scheelite-type lutetium orthovanadate (I4₁/a), (101) face, 4.5 Å thick layer by HISS => calculated direct gap E_g,dir 6.095 eV [experimental value: bulk LuVO4 (I41/amd): band gap 3.87 eV (luminescence excitation spectra)]
monoclinic ordered Hg₀.₅Zn₀.₅Se (Cm) by HISS => calculated direct gap E_g,dir 1.210 eV, hole conductivity effective mass (directional harmonic mean) 0.221 m0
AlGa2N3 (Cmc21), (100) surface, 4.7 Å film by HSE06@PBE => calculated direct gap E_g,dir 2.690 eV [experimental value: AlGa2N3 (alloy, P63mc): band gap 4.09 eV (film, photoluminescence peak)]
InAlCl6 (C2), sheet, 1 layer by rVV10 => calculated direct gap E_g,dir 3.684 eV